First-principles data

## PbTi2 (space group #194)
vdW-DF3-opt2 results
lowest ω_opt(Γ) (< 0 if imaginary): 35.24 cm⁻¹

## NaO2Y (space group #194), uniaxial strain ε = -2% along [11-20]
BLYP results
mean atomic volume: 14.6 A^3/atom
experiment: unstrained NaO2Y (C2/c): volume 13.62 Å³/atom (diffraction)

## Cd3Hg2Se5 (space group R3m)
DFT-r2SCAN results
remark: without LO-TO splitting
maximum zone-center phonon frequency (no LO-TO splitting): 192 cm⁻¹

## Ga2Se2Te (space group #109), (100) plane strained biaxially by +4.5%
DFT-PBEsol results
remark: doubtful
average high-frequency dielectric constant: 6.898
long-wavelength refractive index n_∞ averaged over polarisation directions: 2.626

## F3Ir (space group #167)
DFT-PBEsol results
mean atomic volume: 12.1 A^3/atom
experiment: volume 12.13 Å³/atom (diffraction)

## MoPt2-type Pt2V (space group #71)
DFT-r2SCAN results
cell parameter a: 2.724 Å
b-axis lattice constant: 3.790 Å
c: 8.371 Å
crystal density: 16.95 g/cc
mean NN distance: 2.687 Å
experiment: a = 2.73, b = 3.8, c = 8.323 Å (diffraction, on the paper's own axes)

## HfZr2SiC4 (space group P3m1), +0.75% biaxial strain in the (11-20) plane
DFT-PBEsol results
remark: without LO-TO splitting
maximum zone-center phonon frequency (no LO-TO splitting): 740 cm⁻¹

## F2Se2Sr2Zn (space group #115)
GW (G0W0 from r2SCAN) results
calculated minimum direct band gap: 3.786 eV